{"formula": "SrAg2Si2", "sg": "I4/mmm", "case": "+1% biaxial strain in the (001) plane", "xc": "RPBE", "density of states within about 0.2 eV of the Fermi level [states/eV per atom]": 0.305}
{"formula": "VS2", "case": "sheet, -0.75% uniaxial strain along a shortest lattice vector", "xc": "PET-OMat-S (machine-learned potential)", "energy relative to the unstrained cell [meV/atom]": 0.464, "uniaxial stress, positive in tension [N/m]": -0.699}
{"formula": "orthorhombic CdZnSSe", "sg": "No. 25", "case": "under biaxial strain of +0.75% in the (100) plane", "xc": "Stillinger-Weber (force field)", "energy relative to the unstrained cell [meV/atom]": 1.044, "mean in-plane stress, positive in tension [GPa]": 0.934}
{"formula": "rhombohedral AuAlAsBr", "sg": "No. 160", "xc": "SevenNet-0 (machine-learned potential)", "remark": "without LO-TO splitting", "highest zone-center phonon frequency [cm⁻¹]": 303}
{"formula": "GeSiO4", "sg": "Cmmm", "case": "+1% uniaxial strain along [100]", "xc": "MACE-MPA-0+D3(BJ) (machine-learned potential)", "energy relative to the unstrained cell [meV/atom]": 1.254, "uniaxial stress, positive in tension [GPa]": 4.579}
{"formula": "orthorhombic LuV2Fe10", "sg": "No. 71", "expt.": "LuV2Fe10 (ThMn12 type, I4/mmm): saturation moment per atom 1.192 μB (4.2 K)", "xc": "PBE", "net magnetic moment [μB per atom]": 1.27}
{"formula": "K3Fe2F7", "sg": "I4/mmm", "xc": "PBE+U", "net magnetic moment [μB per atom]": 0.00}
{"formula": "trigonal NiPtS2", "sg": "No. 164", "xc": "PBEsol", "density of states within about 0.2 eV of the Fermi level [states/eV per atom]": 0.607, "mean Fermi velocity [10⁵ m/s]": 3.360}
{"formula": "K6TaNbSe8", "sg": "R3", "xc": "PBE", "hole mass (harmonic mean over directions) [m_e]": 1.192}
{"formula": "monoclinic MgCd2ZnTe4", "sg": "No. 6", "xc": "PET-OMAD-S (machine-learned potential)", "formation energy [eV per atom]": -0.48}
{"formula": "tetragonal SrCaTi2O6", "sg": "No. 123", "xc": "optB86b-vdW", "mean electron effective mass [electron masses]": 0.56}
{"formula": "rhombohedral Ge3Sn", "sg": "No. 160", "case": "-1.5% strain applied along the [11-20] axis", "xc": "SevenNet-l3i5 (machine-learned potential)", "energy relative to the unstrained cell [meV/atom]": 1.028, "uniaxial stress, positive in tension [GPa]": -0.842}
{"formula": "InAlBi2", "sg": "R3m", "xc": "PET-MAD-S 1.6 (machine-learned potential)", "volume [Å³ per atom]": 35.2}
{"formula": "orthorhombic KMnSnF7", "sg": "No. 63", "xc": "PBE+U", "net magnetic moment [μB per atom]": 0.00}
{"formula": "tetragonal MnFePt6", "sg": "No. 123", "case": "+1.6% equibiaxial strain in (100), other strain components zero", "xc": "PBE", "net magnetic moment [μB per atom]": 1.11}
{"formula": "trigonal CrNiTe2", "sg": "No. 164", "xc": "SevenNet-l3i5 (machine-learned potential)", "formation energy [eV per atom]": -0.15}
{"formula": "tetragonal Ba2ZrSnO6", "sg": "No. 123", "case": "-2% strain applied along the [110] axis", "expt.": "unstrained BaZr0.5Sn0.5O3 (alloy, Pm-3m): band gap 4.2 eV (UV-vis diffuse reflectance at room temperature)", "xc": "revTPSS", "calculated smallest direct gap [eV]": 4.026}
{"formula": "orthorhombic calcium chloride", "sg": "No. 58", "case": "under biaxial strain of +2% in the (100) plane", "expt.": "unstrained CaCl2 (Pnnm): band gap 10.5 eV (single crystal, XPS and quantum yield)", "xc": "AM05", "calculated smallest direct gap [eV]": 5.461}
{"formula": "β-mercury sulfide", "sg": "No. 216", "expt.": "C11 81.3 GPa (β, 300 K), C12 62.2 GPa (cubic), C44 26.4 GPa (β, 300 K)", "xc": "PBEsol", "shear modulus (Hill average) [GPa]": 15.79, "Young's modulus (Hill average) [GPa]": 43.62, "elastic constant C11 [GPa]": 71.65, "elastic constant C12 [GPa]": 55.91, "elastic constant C44 [GPa]": 25.10, "Poisson's ratio (Hill average)": 0.381}
{"formula": "trigonal CdHgSeTe", "sg": "No. 156", "case": "-0.5% strain applied along the [0001] axis", "xc": "PET-OMAD-S (machine-learned potential)", "lowest optical phonon at the zone centre (negative if imaginary) [cm⁻¹]": 19.22}
{"formula": "orthorhombic KLi2MnO3", "sg": "No. 63", "xc": "PBE+U", "lattice constant a [Å]": 8.511, "lattice constant b [Å]": 6.773, "lattice constant c [Å]": 6.216}
{"formula": "rhombohedral YSc2InN4", "sg": "No. 160", "case": "under biaxial strain of -1.2% in the (0001) plane", "xc": "PBEsol", "hole mass (harmonic mean over directions) [m_e]": 0.403, "energy relative to the unstrained cell [meV/atom]": 5.033, "mean in-plane stress, positive in tension [GPa]": -5.362}
{"formula": "Al", "sg": "Fm-3m", "case": "-1.2% biaxial strain in the (110) plane", "xc": "SevenNet-0 (machine-learned potential)", "energy relative to the unstrained cell [meV/atom]": 1.531, "mean in-plane stress, positive in tension [GPa]": -1.244}
{"formula": "trigonal AgCuIn", "sg": "No. 156", "xc": "r2SCAN", "remark": "doubtful", "mean Fermi velocity [10⁵ m/s]": 11.27}
{"formula": "LaYS3", "sg": "P3m1", "xc": "PBEsol", "volume [Å³ per atom]": 24.0}
{"formula": "β-Mg3As2", "sg": "P-3m1", "case": "-1% biaxial strain in the (10-10) plane", "xc": "PBEsol", "remark": "doubtful", "static dielectric constant": 22.8}
{"formula": "Pb2ZrTiO6", "sg": "Pmm2", "case": "started as Pmm2", "xc": "PBEsol+U", "mean electron effective mass [electron masses]": 0.31}
{"formula": "trigonal SnTiS2Se2", "sg": "No. 156", "xc": "optB88-vdW", "calculated band gap [eV]": 0.00}
{"formula": "MoSi2-type Hf2Cu", "sg": "I4/mmm", "xc": "RPBE", "formation energy [eV per atom]": -0.15}
{"formula": "Ta2Nb3C5", "sg": "R-3m", "case": "-1% biaxial strain in the (0001) plane", "xc": "PBE", "strain normal to the (0001) plane [%]": 0.739}
{"formula": "cubic diamond (carbon)", "expt.": "volume 5.67 Å³/atom (313 K, diffraction)", "xc": "PET-OMat-S+D3(BJ) (machine-learned potential)", "volume [Å³ per atom]": 5.6}
{"formula": "monoclinic Mo3Ag", "sg": "No. 10", "xc": "PBEsol", "density of states within about 0.2 eV of the Fermi level [states/eV per atom]": 0.805, "mean Fermi velocity [10⁵ m/s]": 3.878}